Calculated properties

Crystal; Symmetry; Functional; Heat of formation [eV/atom]; lab value
CeNi6In3; P6/mmm; DFT-PBE; -0.19; -
selenium monosulfide; C2, #5; r²SCAN+rVV10; 0.03; -
Ba3Nb4O12 (barium niobium oxide); I4/mmm, #139; DFT-r2SCAN; -3.12; -
Cs3Cd2Cl7; I4/mmm; DFT-PBE; -1.62; -
W2TeSeI2; Imm2, #44; DFT-r2SCAN; -0.19; -
AgMn3Se4 (silver manganese selenide); I-42m, #121; r²SCAN+rVV10; -0.66; -
Li4Fe5(PO4)6; P1; r²SCAN+U; -2.30; -
lithium metagermanate; Pnma, #62; DFT-r2SCAN; -2.12; -
intermetallic Rb3Cu3Bi2; R-3m, #166; r²SCAN+rVV10; -0.13; -
K3Mn2SbO6; C2/m, #12; r²SCAN+U; -1.88; -
Ti4Mn6NiSi (titanium manganese nickel silicide); P-3m1, #164; DFT-r2SCAN; -0.27; -
Ba3Mg3Sb4 (barium magnesium antimonide); I-43d, #220; r²SCAN+rVV10; -0.83; -
lithium manganese dioxide; C2/c, #15; DFT-r2SCAN; -2.16; LiMnO2 (Pmmn): formation enthalpy -839.4 kJ/mol, or -2.175 eV/atom (powder, 300 K)
Pb2O(TeO3); C2/m, #12; DFT-r2SCAN; -1.18; -
intermetallic TiTc2Ga; Fm-3m, #225; DFT-r2SCAN; -0.30; -
CdIBr; P3m1; r²SCAN+rVV10; -0.86; -
Ba2CaB6O12; R-3m, #166; DFT-r2SCAN; -2.88; -
NaAgF2 (sodium silver fluoride); Fd-3m, #227; DFT-r2SCAN; -2.04; -
intermetallic Y2Ni6Zn11; R-3m, #166; DFT-r2SCAN; -0.27; -
AgTaCl7; Imma; r²SCAN+rVV10; -1.09; -
intermetallic MgIr3Pt2Zn4; P4/mmm, #123; DFT-r2SCAN; -0.42; -
intermetallic SrPt2Zn3; P6/mmm, #191; DFT-r2SCAN; -0.67; -
CsLiCl2; P-4m2; r²SCAN+rVV10; -2.21; -
Zr4Os3Cl2 (zirconium osmium chloride); P-4m2, #115; DFT-PBE; -0.87; -